Formula; Symmetry; Case; Theory; Remark; Result; measured
CoK5P2; P63/mmc, hexagonal; -; PBE; -; "a-axis lattice constant 5.682 Å; c 18.31 Å"; -
PtNiCoFe; P4/mmm, tetragonal; -; MACE-MPA-0 (machine-learned potential); -; softest optical mode frequency at q = 0 (negative if unstable) 95.71 1/cm; -
InAuO2; R-3m, rhombohedral; on the lattice of AgInO2; PBEsol; -; θ_D^el 265.8 K; -
Hg3S2Te; C2; +1.2% biaxial strain in the (100) plane; r2SCAN+D3(BJ); -; calculated minimum direct band gap 0.876 eV; -
Mo3VS5Se3; P3m1; -; PBE+D3(BJ); -; magnetic moment per atom 0.07 μB per atom; -
AlGaAs2; Cm, monoclinic; +1% biaxial strain in the (001) plane; PBE0@PBE; -; calculated minimum direct band gap 2.106 eV; -
SnMgO2; P21/m, monoclinic; -; revPBE+D3(BJ); -; calculated minimum direct band gap 2.204 eV; -
BiBr3; P6322, hexagonal; -; r2SCAN+D3(BJ); doubtful: the result may have an error that comes from the set-up or the analysis; CBM effective mass 0.39 mₑ; -
SnAl2SrO6; R32, rhombohedral; -; PBE; -; calculated band gap 0.66 eV; -
WSe3; Pm-3m, cubic; -; revTPSS; doubtful: it includes the strain energy of another functional's geometry; total energy with respect to the P4/ncc structure 317.2 meV per atom; -
W3Fe5; Im-3m, cubic; -; PBE; -; "near-Fermi-level density of states (DOS, window half-width ≈ 0.2 eV) 1.007 states/eV per atom; electron spin polarization in an energy window around E_F 41.46 %; largest on-site spin moment 2.532 Bohr magnetons"; -
NbW2Ta; P2/m; -; LDA; -; "near-Fermi-level density of states (DOS, window half-width ≈ 0.2 eV) 0.688 states/eV per atom; ⟨v_F⟩ 5.822 10⁵ m/s"; -
MoW2GeSi5; Cm, monoclinic; +1.5% biaxial strain in the (001) plane; PBE; -; "strain energy per atom 9.109 meV per atom; mean in-plane stress (negative in compression) 6.894 GPa"; -
antiperovskite InSc3B; Pm-3m, cubic; at 6 GPa; WC; -; near-Fermi-level density of states (DOS, window half-width ≈ 0.2 eV) 1.071 states/eV per atom; -
LiAs; P63/mmc, hexagonal; -; PET-OMAD-S (machine-learned potential); -; volume per atom 15.9 Å^3/atom; LiAs (P21/c): volume 18.01 Å³/atom (diffraction)
AlP; P-6m2; at 2 GPa; r2SCAN+rVV10; -; calculated band gap 0.00 eV; AlP (zinc blende, F-43m) at ambient pressure: band gap 2.43 eV (298 K)
TiNbCrN3; P-3m1; P-3m1 order with 0% unlike pairs; PET-OMat-S (machine-learned potential); -; total-energy difference E − E(ordered P3m1) 7.563 meV per atom; -
Cr2Sr3O5Br2; I4/mmm, tetragonal; -; PBEsol; -; ΔE_f -2.39 eV per atom; -
Ti2ZrPb3O9; Pmm2, orthorhombic; -; PBEsol; -; volume per atom 13.3 Å^3/atom; -
HfMoSiN; R3m, rhombohedral; -; optB88-vdW; -; calculated band gap 0.00 eV; -
Ti4CN3; R-3m, rhombohedral; -; PBE; -; "a-axis lattice constant 3.018 Å; c 29.59 Å; ρ_calc 5.240 g cm⁻³; average nearest-neighbor distance 2.127 Å; shortest N–X distance (X in the first shell) 2.124 Å; longest N–neighbour distance in the first coordination sphere 2.158 Å"; -
Ga2NiLi; Fm-3m, cubic; -; LDA; -; volume per atom 11.9 Å^3/atom; -
AlIn3O6; R3, rhombohedral; +0.8% biaxial strain in the (0001) plane; PBE; doubtful; m_h* (harmonic average over directions) 2.995 mₑ; -
α-Ga; -; +2.4% uniaxial strain along [010], other dimensions held; PBE; -; near-Fermi-level density of states (DOS, window half-width ≈ 0.2 eV) 0.205 states/eV per atom; -
GaInSc2O6; R3, rhombohedral; +1.5% biaxial strain in the (0001) plane, other dimensions held; LDA; -; CBM effective mass 0.43 mₑ; -
zinc-blende GaAs; F-43m, cubic; +1% biaxial strain in the (001) plane; GFN1-xTB (tight binding); without LO-TO splitting; top zone-centre optical mode 210 1/cm; unstrained GaAs (F-43m): highest zone-centre phonon 269.1 cm⁻¹ (polycrystal, 295 K, micro-Raman)
TiHfPb2O6; Fm-3m, cubic; -; PBE; -; calculated band gap 2.46 eV; -
Nb2SrBa3O9; P-3m1, trigonal; +1.5% biaxial strain in the (0001) plane; LDA; -; CBM effective mass 0.71 mₑ; -
GaMn3N; Pm-3m, cubic; -; PET-OMat-S (machine-learned potential); without LO-TO splitting; top zone-centre optical mode 586 1/cm; -
L12 NiPt3; Pm-3m, cubic; -; EAM (force field); not the ground state; softest optical mode frequency at q = 0 (negative if unstable) 105.8 1/cm; -
NbInBa4O8; C2/m, monoclinic; at 6 GPa; GLLB-SC; -; calculated band gap 4.16 eV; -
TaW; Cmmm; -; PBEsol; -; volume per atom 16.5 Å^3/atom; -